Simulation summary

PBE run on L10 AuCu (P4/mmm) finished: bulk modulus B0 = 141 GPa; vs expt.: AuCu (alloy, Fm-3m): bulk modulus = 163 GPa ((C11+2C12)/3 from measured elastic constants)
PBE run on TiRuTe (F-43m), using the TiFeTe cell parameters finished: bulk modulus B0 = 254 GPa
PET-OMAD-S (machine-learned potential) run on R8 Ge (R-3) finished: bulk modulus B0 = 58 GPa; vs expt.: Ge (diamond, Fd-3m): bulk modulus = 75 GPa (single crystal, adiabatic)
MACE-MPA-0 (machine-learned potential) run on CoZnTe2 (R-3m) finished: bulk modulus B0 = 61 GPa
PET-OMat-S (machine-learned potential) run on CdCrTe2 (Cm) (remark: not the ground state; doubtful) finished: bulk modulus B0 = 38 GPa
MACE-MPA-0 (machine-learned potential) run on Zr3Ti3WN7 (Cm) finished: bulk modulus B0 = 241 GPa
MACE-MPA-0+D3(BJ) (machine-learned potential) run on InGa5PAs5 (Cm) finished: bulk modulus B0 = 73 GPa
Stillinger-Weber (force field) run on ordered Cd0.5Hg0.5Te (P3m1) finished: bulk modulus B0 = 42 GPa
RPBE run on GaN finished: bulk modulus B0 = 151 GPa; vs expt.: bulk modulus = 195 GPa (wurtzite)
MACE-MPA-0+D3(BJ) (machine-learned potential) run on RbF (Fm-3m) finished: bulk modulus B0 = 26 GPa; vs expt.: bulk modulus = 27.3 GPa (298 K)
SevenNet-l3i5 (machine-learned potential) run on ε-FeSi (P213) finished: bulk modulus B0 = 188 GPa; vs expt.: bulk modulus = 160 GPa (B20, powder, neutron diffraction)
EAM (force field) run on L12-ordered PtFe3 finished: bulk modulus B0 = 159 GPa
r²SCAN run on B1 InP finished: bulk modulus B0 = 86 GPa; vs expt.: bulk modulus = 130 GPa (NaCl, high-pressure phase, extrapolated to zero pressure, ADXD)
PBEsol run on MgCd5Se3Te3 (P3m1) finished: bulk modulus B0 = 44 GPa
PET-OMat-S (machine-learned potential) run on Ru4Ge3Pb (R3) finished: bulk modulus B0 = 151 GPa
MEAM (force field) run on MnFeNi2 (P4/mmm) finished: bulk modulus B0 = 169 GPa